DFT results

With revPBE, we obtain for a (11-20) slab of CuPt-ordered GaAs0.5Sb0.5 (film thickness 6.3 Å) an ionization energy of 4.60 eV.
With SCAN, we obtain for the (110) surface of HgTe (F-43m) (9.4 Å film) an ionization energy of 5.06 eV. When HgTe (F-43m) is measured, the ionisation energy is 5.5 eV (photoelectric threshold).
Calculations on a (0001) slab of α-quartz GeO2 (film thickness 5.6 Å) with HSE06@PBE yield an ionization energy of 9.33 eV.
With PBE+D3(BJ), we obtain for a sheet of brucite MgH2O2 (P-3m1) (3 layers) an ionization energy of 4.47 eV.
Calculations on a (11-20) slab of ordered ZnS0.5Se0.5 (R3m, No. 160) (film thickness 3.9 Å) with LDA yield an ionization energy of 6.07 eV.
With LDA, we obtain for a (11-20) slab of ordered K0.5Na0.5I (R-3m, No. 166) (film thickness 7.1 Å) an ionization energy of 5.07 eV.
Calculations on a (11-20) slab of wurtzite CdS (film thickness 6.3 Å) with GGA-PBE yield an ionization energy of 6.09 eV. When CdS (P63mc) is measured, the ionisation energy is 7.26 eV (photoemission).
With LDA, we obtain for a (001) slab of ordered Mg0.5Zn0.5O (I4_1/amd, No. 141) (film thickness 4.3 Å) an ionization energy of 4.95 eV.
With r2SCAN+rVV10, we obtain for an isolated sheet of Bi3SbTe6 (Cm, No. 8) (1 monolayer) an ionization energy of 5.45 eV.
Calculations on an isolated sheet of Sb2Ge3O9 (P6_3/m, No. 176) (1 monolayer) with HSE06@PBE yield an ionization energy of 7.34 eV.
Calculations on a (11-20) slab of wurtzite InSb (P6_3mc, No. 186) (film thickness 6.9 Å) with revTPSS yield an ionization energy of 4.96 eV. When InSb (F-43m) is measured, the ionisation energy is 4.8 eV (photoemission threshold).
With WC, we obtain for a (11-20) slab of ZnInAlO4 (R3m, No. 160) (film thickness 8.2 Å) an ionization energy of 6.03 eV.
With LDA, we obtain for a (010) slab of ordered Sc0.5Al0.5N (Pmmn, No. 59) (film thickness 6.5 Å) an ionization energy of 4.30 eV.
Calculations on a (11-20) slab of ordered In0.4Al0.6As0.8Sb0.2 (R3m, No. 160) (film thickness 4.3 Å) with GGA-PBE yield an ionization energy of 5.32 eV.
With GGA-PBE, we obtain for a (11-20) slab of GaP (R-3m, No. 166) (film thickness 7.8 Å) an ionization energy of 5.14 eV. Measurements on GaP (F-43m) find an ionisation energy of 5.83 eV (photothreshold).
With SCAN, we obtain for a (110) slab of Ge (film thickness: 6.0 Å, termination: H) an ionization energy of 4.77 eV.
Calculations on an isolated sheet of ordered WSe1.5Te0.5 (Pmn2_1, No. 31) (layer count 2) with HSE06@PBE (remark: doubtful) yield an ionization energy of 4.54 eV.
Calculations on a (010) slab of ordered In0.75Ga0.25P (Cm, No. 8) (film thickness 4.1 Å) with r2SCAN+rVV10 yield an ionization energy of 5.67 eV.
With LDA, we obtain for a (11-20) slab of ordered PbS0.5Se0.5 (R-3m, No. 166) (film thickness 4.2 Å) an ionization energy of 5.02 eV.
With LAK, we obtain for the (001) surface of Hf2N2O (C2/c) (9.6 Å film) an ionization energy of 2.82 eV.
Calculations on a (100) slab of Te2Se (C2, No. 5) (film thickness 7.2 Å) with HSE03 (remark: doubtful: the k-points may have missed a band edge, or a crossing of bands) yield an ionization energy of 5.14 eV.
With GGA-PBEsol, we obtain for a (110) slab of MgWO4 (I4_1/amd, No. 141) (film thickness 4.8 Å) an ionization energy of 7.40 eV.
Calculations on an isolated sheet of 4H-PbI2 (1 monolayer) with PBEsol+D3(BJ) yield an ionization energy of 6.16 eV.
Calculations on an isolated sheet of AgNO2 (Imm2, No. 44) (layer count 2) with rVV10 yield an ionization energy of 6.64 eV.